Simulation summary

Formula  Space group  System  Method  net magnetic moment μ [μB/atom]  measured
1T-VSe2  -  +0.8% equibiaxial strain in (0001)  MN15-L  0.35  -
tetragonal CrWSb4  I422, no. 97  -  PBEsol+SOC  0.41  -
CoRh2Pt  I-4m2  on the lattice of RuRh2Pt  r2SCAN  0.79  -
cubic CoPt3  Pm-3m, no. 221  -  LDA  0.65  saturation moment per atom = 0.61 μB
CoPt3Ni4  P4/mmm  -  WC  0.69  -
orthorhombic MnFeInGa  Pmmm, no. 47  -3% equibiaxial strain in (010)  LDA  1.36  -
trigonal CoCu2In2  P3m1, no. 156  at 16 gigapascals  PBEsol+SOC  0.00  -
cubic Zr3FeO  Pm-3m, no. 221  at the lattice parameters of Zr3TiO  SCAN+rVV10  0.44  -